DFT results

Cs2KBi [No. 194] (temperature: 600, bands: hse06, carriers: holes, doping: 19) was studied in r2SCAN's bands fitted to HSE06's (with spin-orbit coupling), where its band gap of the bands used, in HSE06 with spin-orbit coupling equals 0.24 eV. Within DFT-HSE06, zincblende ZnS (temperature: 300) is found to have a lattice thermal conductivity along c at 300 K by the Boltzmann equation in HSE06 of 35.47 W/(m K). Experimentally, ZnS (F-43m) has a thermal conductivity of 27 W/(m K) (cubic, single crystal, undoped). Within DFT-r2SCAN, MoAl3 [No. 71] is found to have a density of 4.92 g/cm³, an energy above competing phases of 44 meV/atom, a cohesive energy of 4.42 eV/atom and a states at Fermi level of 0.33 per eV per atom. Within DFT-HSE06, HgSbO3 [C2/m] is found to have a calculated least direct gap of 2.21 eV and a density of 6.71 g/cm³. Within DFT-r2SCAN, CdMo3Se4 [No. 2] is found to have a bulk modulus of 62 GPa. Within HSE06 with spin-orbit coupling, SnPo [No. 194] is found to have a band gap by HSE06 with spin-orbit coupling of 0.00 eV, an inversion energy by HSE06 (negative if inverted) of -1.60 eV and a topological band gap by HSE06 of 0.00 eV. Within strained cells' stresses (r2SCAN+rVV10), ordered Cs0.5K0.5InSb4 [No. 31] is found to have a longitudinal modulus, as AMSET was given it of 43 GPa. Within DFT-HSE06, In3Ga4Sb3Te6 [No. 22] is found to have a calculated band gap of 0.86 eV. Al5SiAs4 [I-4] was studied in DFT-r2SCAN, where its shear modulus equals 25 GPa and its Young's modulus equals 67 GPa. Within r2SCAN+rVV10, orthorhombic BeSiN2 [Pna21] is found to have a volume of 8.3 Å³/atom. In the lab, it shows a volume of 8.36 Å³/atom (diffraction). Li3BaYMg2Sb4 [P3m1] was studied in DFT-r2SCAN, where its net moment equals 0.00 μB/atom. Be2Ga4Sn2GeO14 [No. 1] was studied in r2SCAN with the gap of HSE06, with independent particles, where its highest principal long-wave refractive index equals 1.89 and its energy of the single oscillator that stands for its dispersion equals 11.1 eV. Hf6CN [No. 163] was studied in DFT-r2SCAN, where its volume equals 17.7 Å³/atom. SrBi2O6 [No. 162] was studied in r2SCANh, where its net moment equals 0.00 μB/atom. BaGe2As2 [No. 105] (temperature: 300, bands: hse06, carriers: electrons, doping: 19) was studied in phonons at Γ and the response to a field (r2SCAN), where its static permittivity, as AMSET was given it equals 19.8 and its polar phonon's effective energy equals 16 meV. pyrite-type MgF2 was studied in DFT-HSE06, where its calculated band gap equals 9.39 eV. Experiment gives MgF2 (P42/mnm) a band gap of 12.4 eV (reflectance). OsSi [No. 198] was studied in a learned potential, quasi-harmonic to first order, on a structure that the potential relaxed and DFT didn't, where its mean linear thermal expansion at 300 K by a learned potential equals 4.7 10⁻⁶/K, its mean linear thermal expansion from 300 to 1000 K by a learned potential equals 5.2 10⁻⁶/K, its mean Grüneisen parameter at 300 K by a learned potential equals 1.24, its thermal pressure coefficient at 300 K by a learned potential equals 3.32 MPa/K, its thermal expansion along a at 300 K by a learned potential equals 4.7 10⁻⁶/K and its thermal expansion along b at 300 K by a learned potential equals 4.7 10⁻⁶/K. LaCu4Ti2TaO12 [P-1] was studied in r2SCAN+U, where its volume equals 10.7 Å³/atom. MgBe7Te8 [No. 216] was studied in r2SCAN+rVV10, where its net moment equals 0.00 μB/atom. Within r2SCAN+rVV10, the (110) surface plane of Cs4CdPdTe4 [No. 72] is found to have a surface energy of 0.28 J/m2. Within PBEsol, with HSE06's band energies, CsNdSb4O12 [No. 162] (carriers: electrons) is found to have an electron mobility from full matrix elements, along the best axis of 52 cm²/(V s), an electron mobility in the basal plane, where the crystal is tetragonal, trigonal or hexagonal of 52 cm²/(V s), an electron mobility along c, where the crystal is tetragonal, trigonal or hexagonal of 29 cm²/(V s), a weighted electron mobility, the mobility times the density-of-states mass to the power 3/2 of 14 cm²/(V s), a momentum relaxation time of electrons of 12 fs and a size of the Seebeck coefficient with 10¹⁸ electrons per cm³, by that model of 360 μV/K. Within DFT-r2SCAN, Tl2AgGa3Al4S12 [No. 4] is found to have a net moment of 0.00 μB/atom. TiRuAs [No. 189] was studied in r2SCAN+rVV10, where its density equals 8.38 g/cm³, its energy above competing phases equals 29 meV/atom, its cohesive energy equals 5.68 eV/atom and its states at Fermi level equals 0.94 per eV per atom. Within r2SCAN+rVV10, ZnCoS2 [No. 26] is found to have a net moment of 0.00 μB/atom. Ca2Pd6H [No. 225] was studied in DFT-r2SCAN, where its shear modulus equals 41 GPa and its Young's modulus equals 110 GPa. Within r2SCAN+U, Cu6ThO8 [No. 225] is found to have a density of 5.88 g/cm³ and an energy above competing phases of 120 meV/atom. Within r2SCAN+U, GeO2 [No. 87] is found to have a volume of 11.3 Å³/atom. Measurements on GeO2 (P42/mnm) find a volume of 9.26 Å³/atom (diffraction). Within DFT-r2SCAN, NaLi3Cu2Sn2 [P3m1] is found to have an energy of formation of -0.19 eV/atom. Within DFT-HSE06, Ag2MgGeTe4 [No. 121] is found to have a volume of 32.1 Å³/atom. Hf(SeO3)2 [No. 147] was studied in DFT-HSE06, where its calculated band gap equals 5.25 eV. CaGeTe2 [R-3m] was studied in r2SCAN+rVV10, where its calculated band gap equals 1.75 eV. CdIn2GeN4 [No. 82] was studied in r2SCAN+rVV10, where its calculated least direct gap equals 0.26 eV.